Crystal, Space group, Theory, Result, measured
trigonal PbAs2O6, P-31m, HSE06, "calculated smallest direct band-gap energy Eg,dir 4.22 eV", -
orthorhombic Cd2ZnTe2Se, Cmc2_1, HSE06+D3, "calculated smallest direct band-gap energy Eg,dir 1.85 eV; calculated band gap in the presence of spin-orbit coupling 1.62 eV; calculated density 5.90 g/cc; ΔE vs. competing phases 29 meV/atom", -
rhombohedral K4MnF6, R-3c, r2SCAN+U, "calculated smallest direct band-gap energy Eg,dir 3.93 eV", -
monoclinic SrPt4As6, C2/c, HSE06, "calculated smallest direct band-gap energy Eg,dir 0.53 eV", -
trigonal NaUCl6, P-31c, r2SCAN+rVV10, "calculated smallest direct band-gap energy Eg,dir 1.74 eV", -
3R-Lu2CCl2, -, HSE06+D3, "calculated smallest direct band-gap energy Eg,dir 1.84 eV; calculated band gap in the presence of spin-orbit coupling 1.68 eV; calculated density 7.30 g/cc; ΔE vs. competing phases -49 meV/atom", -
rhombohedral Tl2BaO2, R-3m, r2SCAN+U+rVV10, "calculated smallest direct band-gap energy Eg,dir 2.06 eV", -
Ag2ZnGeTe4, I-4, HSE06, "calculated smallest direct band-gap energy Eg,dir 0.90 eV; calculated band gap in the presence of spin-orbit coupling 0.67 eV", -
trigonal ordered Mg0.5Zn0.5Te, P3m1, HSE06, "calculated smallest direct band-gap energy Eg,dir 2.21 eV; calculated band gap in the presence of spin-orbit coupling 1.91 eV; calculated density 4.56 g/cc; ΔE vs. competing phases 21 meV/atom", -
tetragonal Ta9VO25, I-4, HSE06, "calculated smallest direct band-gap energy Eg,dir 4.18 eV; calculated band gap in the presence of spin-orbit coupling 4.06 eV", -
AgSbS, Pnma, HSE06, "calculated smallest direct band-gap energy Eg,dir 0.87 eV; calculated band gap in the presence of spin-orbit coupling 0.76 eV", -
Ta2O5, Pmmn, HSE06, "calculated smallest direct band-gap energy Eg,dir 4.52 eV", "Ta2O5 (Amm2): band gap = 4.0 eV (powder, diffuse reflectance)"
double perovskite Sr2YSbO6, -, HSE06, "calculated smallest direct band-gap energy Eg,dir 5.93 eV", -
trigonal Sr5Ta4O15, P-3m1, HSE06, "calculated smallest direct band-gap energy Eg,dir 4.51 eV; calculated band gap in the presence of spin-orbit coupling 4.39 eV", "band gap = 4.75 eV (hexagonal, powder), band gap = 4.75 eV (powder)"
monoclinic hafnium tungstate, P2/c, HSE06, "calculated smallest direct band-gap energy Eg,dir 5.00 eV; calculated band gap in the presence of spin-orbit coupling 4.84 eV; calculated density 8.05 g/cc; ΔE vs. competing phases 60 meV/atom", -
Mg2ZnP2, P3m1, HSE06, "calculated smallest direct band-gap energy Eg,dir 2.24 eV", -